Simulation summary

r2SCAN+D3(BJ) run on NbWMoSe6 (Cm, monoclinic), -1% (010) biaxial strain finished: volume = 20 Å³ per atom
PET-OMat-S+D3(BJ) (machine-learned potential) run on Ruddlesden–Popper Sr3Ti2O7 (I4/mmm), -1.5% biaxial strain in the (110) plane finished: volume = 13 Å³ per atom [measured: unstrained Sr3Ti2O7 (I4/mmm): volume = 12.92 Å³/atom (diffraction)]
BEEF-vdW run on A15 V3Au finished: density of states within about 0.2 eV of the Fermi level = 1.821 states/eV per atom, shear modulus (Hill average) = 64.75 GPa, Young's modulus (Hill average) = 174.0 GPa, elastic constant C11 = 342.5 GPa, elastic constant C12 = 107.0 GPa, elastic constant C44 = 42.39 GPa
DFT-r2SCAN run on La4OsRhFe2Si8 (Cm), +1.5% biaxial strain in the (001) plane finished: lattice constant a = 8.591 Å, lattice constant b = 8.309 Å, lattice constant c = 8.755 Å, density = 6.496 g/cm³, mean distance to the nearest neighbour = 2.575 Å, shortest distance from Rh to its first shell of neighbours = 2.347 Å
PBEsol+DMFT run on Mn3FePt4 (P4/mmm, tetragonal) (remark: not the ground state) finished: largest lasting moment of a d shell in the paramagnet = 3.850 μB, largest instantaneous moment of a d shell = 3.967 μB
vdW-DF3-opt1 run on MgPd3 (Pmmn), at 3 GPa finished: density of states within about 0.2 eV of the Fermi level = 0.740 states/eV per atom
SCAN run on CoCu3Al6 (P3m1, trigonal) finished: density of states within about 0.2 eV of the Fermi level = 0.180 states/eV per atom
DFT-PBEsol run on Y4Sc3 (I4/mmm, tetragonal) finished: density of states within about 0.2 eV of the Fermi level = 1.672 states/eV per atom, shear modulus (Hill average) = 23.45 GPa, Young's modulus (Hill average) = 60.12 GPa, elastic constant C11 = 83.36 GPa, elastic constant C12 = 14.78 GPa, elastic constant C13 = 39.05 GPa
PET-OMat-S (machine-learned potential) run on HfMo2VO8 (C222, orthorhombic) (remark: not the ground state) finished: lowest optical phonon at the zone centre (negative if imaginary) = 117.8 cm⁻¹
rVV10 run on HfRh4In2Si (P4/mmm, tetragonal), -1% (001) biaxial strain finished: density of states within about 0.2 eV of the Fermi level = 0.469 states/eV per atom
PET-OMat-S (machine-learned potential) run on CdZnHfSe4 (I-4) finished: elastic constant C44 = 16.37 GPa, Poisson's ratio (Hill average) = 0.275, longitudinal speed of sound in a polycrystal = 2.673 km/s, transverse speed of sound in a polycrystal = 1.490 km/s, elastic Debye temperature = 160.6 K
DFT-PBEsol run on ZrSnSe2S2 (P-4, tetragonal), +1.6% (110) biaxial strain finished: mean electron effective mass = 0.65 electron masses
B3PW91 run on Sb2STe2 (P2/m, monoclinic), under uniaxial strain of +1% in the [010] direction finished: calculated smallest direct gap = 0.995 eV, median energy of the optical transitions = 2.625 eV
DFT-PBEsol run on CaAg2PbSSe3 (P1, triclinic) finished: density = 6.229 g/cm³, mean distance to the nearest neighbour = 2.584 Å, lattice constant a = 5.918 Å, lattice constant b = 6.070 Å, lattice constant c = 6.421 Å, mean distance from the Pb site to its 4 nearest neighbours = 2.884 Å
BEEF-vdW run on CaAuBi (P6_3/mmc, hexagonal), under 8 GPa (remark: doubtful: it relaxed to a cell whose proportions differ from the given one's by over 8%) finished: volume = 24 Å³ per atom [measured: CaAuBi (F-43m) at ambient pressure: volume = 26.80 Å³/atom (diffraction)]
SevenNet-0 (machine-learned potential) run on Co8RuIr (P3m1, trigonal) finished: shear modulus (Hill average) = 56.26 GPa, Young's modulus (Hill average) = 155.9 GPa, elastic constant C11 = 347.9 GPa, elastic constant C12 = 239.8 GPa, elastic constant C13 = 138.4 GPa, elastic constant C33 = 338.1 GPa
DFT-PBEsol run on Pt5Ni4Cu (P4/mmm, tetragonal) finished: density of states within about 0.2 eV of the Fermi level = 1.419 states/eV per atom, spin polarisation near the Fermi level = -35.59 %, largest spin moment on one atom = 0.624 μB, magnetocrystalline anisotropy (positive for an easy axis) = 0.355 meV/atom, magnetocrystalline anisotropy per volume (positive for an easy axis) = 4.403 MJ/m³, orbital moment of the most magnetic element = 0.015 μB
MS-PBEl run on MgPtPd2 (P4/mmm, tetragonal) finished: density of states within about 0.2 eV of the Fermi level = 0.972 states/eV per atom, mean Fermi velocity = 3.867 10⁵ m/s
DFT-r2SCAN run on Ir4CuNi3 (Fmm2, orthorhombic) finished: volume = 13 Å³ per atom
SCAN+rVV10 run on TiWAl10 (P312, trigonal), +1.5% (0001) biaxial strain (remark: doubtful) finished: largest spin moment on one atom = 0.727 μB
LDA+U run on AgSc2AlO5 (P3m1) finished: volume = 11 Å³ per atom
r2SCAN+D3(BJ) run on HfS5 (Cmcm, orthorhombic), same cell size and shape as TiS5 finished: mean distance to the nearest neighbour = 2.281 Å, mean distance from the Hf site to its 8 nearest neighbours = 2.540 Å
DFT (LDA) run on CdSiN2 (P-6m2, hexagonal) finished: density of states within about 0.2 eV of the Fermi level = 0.410 states/eV per atom, mean Fermi velocity = 4.300 10⁵ m/s
DFT-HSE06 run on GeSi5 (C222, orthorhombic), -1.5% (001) biaxial strain finished: calculated smallest direct gap = 1.054 eV, hole mass (harmonic mean over directions) = 0.206 m_e, energy relative to the unstrained cell = 5.439 meV/atom, mean in-plane stress, positive in tension = -2.825 GPa